Simulation summary

compound, symmetry, system, expt., method, remark, result
YSb₅O₁₂, "R3̄m, rhombohedral", -, -, MACE-MPA-0 (machine-learned potential), -, V/N 14.2 A^3/atom
TiVC, "P3m1, trigonal", -, -, RPBE, -, "near-Fermi-level density of states (DOS, window half-width ≈ 0.2 eV) 1.100 states/eV per atom; average electron speed at the Fermi level 2.163 10⁵ m/s"
Ti₃Ta₂, "P3m1, trigonal", -, -, DFT (PBEsol), -, lattice parameter a 2.885 Å; c-axis length 23.89 Å; density 9.751 g/cm^3; mean distance to the closest neighbouring atom 2.862 Å
Zn₂SeTe, "R3m, rhombohedral", -, -, DFT (r2SCAN), -, V/N 25.4 A^3/atom
rutile TiO₂, -, -, smallest direct gap = 3.2 eV (rutile), LDA+U, -, calculated lowest direct band-gap energy E_dir 2.272 eV
WMo3S4Te4, P3m1, -, -, hybrid DFT (HSE06), "doubtful: the step to a band edge, which was taken from another method's bands, may not hold here", calculated energy band gap 0.00 eV
TaPI, "P6̄m2, hexagonal", "+3% shear, axes [112̄0] and [11̄00]", -, optB88-vdW, -, calculated energy band gap 0.00 eV
VNbO4, Cmmm, +2% biaxial strain in the (100) plane, -, DFT (PBE), -, total magnetic moment per atom 0.33 μB/atom
Hf2CS2, I4/mmm, -, -, r2SCAN+rVV10, -, lattice parameter a 4.333 Å; c-axis length 10.86 Å; density 7.056 g/cm^3; mean distance to the closest neighbouring atom 2.371 Å
FeNiF4, Cmmm, -, -, DFT (r2SCAN), -, V/N 11.5 A^3/atom
B2 CoAl, -, -, -, EAM (force field), -, V/N 13.1 A^3/atom
fluorite-type PtAl2, Fm-3m, -, -, WC, -, "near-Fermi-level density of states (DOS, window half-width ≈ 0.2 eV) 0.398 states/eV per atom; average electron speed at the Fermi level 9.911 10⁵ m/s"
zinc-blende InAs, -, "(001)-plane biaxial strain: -2.4%, cell clamped out of plane", -, r2SCAN+D3(BJ), -, lowest zone-center optical phonon frequency (negative if imaginary) 227.2 1/cm
BiSbSe₂, "P3m1, trigonal", at the lattice parameters of BiSbTe₂, -, PBE+D3, -, "near-Fermi-level density of states (DOS, window half-width ≈ 0.4 eV) 0.155 states/eV per atom"
Hf₂ZrNb₂N₅, "I4mm, tetragonal", +0.8% equibiaxial strain in (100), -, DFT (PBE), -, V/N 11.5 A^3/atom
orthorhombic tridymite (SiO₂), "C222₁, orthorhombic", -1.2% equibiaxial strain in (001), unstrained SiO2 (C2221): volume = 15.08 Å³/atom (diffraction), PET-MAD-S 1.6 (machine-learned potential), -, V/N 14.5 A^3/atom